DFT results

| crystal | space group | system | theory | calculated E_g^dir [eV] | measured |
|---|---|---|---|---|---|
| InNaS2 | R-3m, no. 166 | - | GW (G0W0 from PBE) | 3.161 | - |
| AlBN2 | R32, no. 155 | - | DFT (LDA) | 1.056 | - |
| ScCl3 | - | two-dimensional (2D) nanosheet | HSEsol | 5.483 | - |
| rutile-type ZrO2 | - | - | RPBE | 3.725 | ZrO2 (monoclinic, P21/c): smallest direct gap = 5.3 eV (electron energy loss spectroscopy) |
| cubic perovskite TiBaO3 | - | - | GW (G0W0 from PBE) | 3.163 | band gap = 3.41 eV (thermal gap from high-temperature equilibrium conductivity (above 600 C), conductivity minimum vs PO2) |
| chalcopyrite SnZnP2 | I-42d, no. 122 | - | optB86b-vdW | 0.828 | band gap = 1.45 eV (298 K) |
| paraelectric NbLiO3 | R-3c, no. 167 | biaxially strained by +1.5% in the (0001) plane | WC | 2.535 | unstrained NbLiO3 (R3c): smallest direct gap = 4.0 eV (single crystal, 298 K, direct transition) |
| Zn3CdS2Se2 | P3m1, no. 156 | - | HSE06@PBE | 1.577 | - |
| cubic perovskite CsCdBr3 | Pm-3m | - | DFT-PBEsol | 1.104 | CsCdBr3 (P63/mmc): optical gap = 4.1 eV (experimental value quoted from earlier work) |
| BiPF10 | P-1, no. 2 | +3% equibiaxial strain in (010), other strain components zero | PBE+D3(BJ) | 1.749 | - |
| rutile TiO2 | P42/mnm, no. 136 | +1% equibiaxial strain in (001), other strain components zero | GW (G0W0 from PBEsol) | 3.336 | unstrained TiO2 (rutile, P42/mnm): smallest direct gap = 3.2 eV |
| Y6NiI10 | P-1 | - | DFT-PBEsol | 0.428 | - |